{"compound": "trigonal beryllium zinc sulfide (BeZn3S4)", "space_group": "P3m1, trigonal", "method": "PET-MAD-S 1.6+D3(BJ) (machine-learned potential)", "remark": "without LO-TO splitting", "top optical phonon [cm-1]": 609}
{"compound": "In2PN", "space_group": "P-4m2", "system": "at 2 GPa", "method": "PBE", "remark": "without LO-TO splitting", "top optical phonon [cm-1]": 428}
{"compound": "monoclinic Ge2Bi2Te5", "space_group": "Cm, monoclinic", "method": "PET-OMat-S (machine-learned potential)", "remark": "without LO-TO splitting", "top optical phonon [cm-1]": 167}
{"compound": "cubic cesium aluminate", "space_group": "Fd-3m, cubic", "method": "PBEsol", "remark": "without LO-TO splitting", "top optical phonon [cm-1]": 901}
{"compound": "tetragonal zirconium silicon sulfide", "space_group": "P4/nmm, tetragonal", "system": "(110) biaxial strain, ε = +0.8%", "method": "PET-MAD-S 1.6 (machine-learned potential)", "remark": "without LO-TO splitting", "top optical phonon [cm-1]": 332, "measured": "unstrained ZrSiS (tetragonal PbFCl-type, P4/nmm): highest zone-centre phonon 347 cm⁻¹ (single crystal, 300 K, Raman spectroscopy)"}
{"compound": "cubic hafnium tin oxide (Hf3SnO8)", "space_group": "P-43m, cubic", "method": "PBEsol", "remark": "without LO-TO splitting", "top optical phonon [cm-1]": 713}
{"compound": "orthorhombic SnSi2Ge3", "space_group": "Imm2, orthorhombic", "system": "(001) biaxial strain, ε = -2.4%", "method": "MACE-MPA-0 (machine-learned potential)", "remark": "without LO-TO splitting", "top optical phonon [cm-1]": 317}
{"compound": "β′-NbRu", "system": "-0.5% [110] uniaxial strain", "method": "PBE", "remark": "without LO-TO splitting", "top optical phonon [cm-1]": 149}
{"compound": "trigonal intermetallic Pt2Al3", "space_group": "P-3m1, trigonal", "system": "(0001) biaxial strain, ε = -2.4%", "method": "PBEsol", "remark": "without LO-TO splitting", "top optical phonon [cm-1]": 365}
{"compound": "rhombohedral aluminum lead silicide (Al4PbSi)", "space_group": "R3m, rhombohedral", "method": "MACE-MPA-0 (machine-learned potential)", "remark": "doubtful: it relaxed to a cell whose proportions differ from the given one's by over 8%; without LO-TO splitting", "top optical phonon [cm-1]": 273}
{"compound": "trigonal tantalum niobium phosphide (TaNbP2)", "space_group": "P3m1, trigonal", "method": "PET-OMat-S (machine-learned potential)", "remark": "without LO-TO splitting", "top optical phonon [cm-1]": 436}
{"compound": "AsSbSeTe2", "system": "sheet, +1.5% biaxial strain in its plane", "method": "MACE-MPA-0 (machine-learned potential)", "remark": "without LO-TO splitting", "top optical phonon [cm-1]": 199}
{"compound": "WS2", "system": "sheet, +1% biaxial strain in its plane", "method": "GFN1-xTB (tight binding)", "remark": "without LO-TO splitting", "top optical phonon [cm-1]": 443}
{"compound": "tetragonal mercury zinc telluride (HgZnTe2)", "space_group": "P-4m2, tetragonal", "system": "(110) biaxial strain, ε = -3%", "method": "Stillinger-Weber (force field)", "remark": "without LO-TO splitting", "top optical phonon [cm-1]": 265}
{"compound": "orthorhombic zinc metatitanate", "space_group": "Pna2_1, orthorhombic", "method": "rigid-ion Morse (force field)", "remark": "doubtful; without LO-TO splitting", "top optical phonon [cm-1]": 815}
{"compound": "half-Heusler TiCoAs", "space_group": "F-43m", "system": "at 10 GPa", "method": "r2SCAN+rVV10", "remark": "without LO-TO splitting", "top optical phonon [cm-1]": 322}